Calculated properties

AlIn2Sb2As [P3m1]; SevenNet-0 (machine-learned potential); volume 32.1 Å³ per atom
rock-salt rubidium iodide; DFT (r2SCAN); volume 50.7 Å³ per atom [experimental value: volume 49.21 Å³/atom (diffraction)]
ordered W0.375Mo0.625N [Pm]; AM05 (remark: doubtful: it includes the strain energy of another functional's geometry); energy of formation -0.64 eV per atom
HgCd2F6 [Immm], +1% (100) biaxial strain; DFT (LDA) (remark: doubtful); hole mass (harmonic mean over directions) 4.847 m_e
gamma-silicon nitride [Fd-3m]; DFT-PBEsol; lowest optical phonon at the zone centre (negative if imaginary) 309.2 cm⁻¹; mean electronic relative permittivity 5.314; long-wavelength refractive index (mean over directions) 2.305; birefringence (extraordinary less ordinary index) 0.000 [experimental value: Si3N4 (P63/m): electronic permittivity 4; Si3N4 (amorphous): refractive index 2 (transparent range)]
Sn3SiS2Se6 [P-3m1]; DFT-PBEsol; computed smallest direct gap 0.671 eV
Al2O3 [Pna21], +4.5% shear strain between [001] and [010]; DFT-PBE; hole mass (harmonic mean over directions) 4.195 m_e; energy relative to the unstrained cell 5.796 meV/atom; shear stress 4.409 GPa
BaPbHf2O6 [P4/mmm], -1.5% biaxial strain in the (001) plane; DFT-PBEsol; computed smallest direct gap 3.570 eV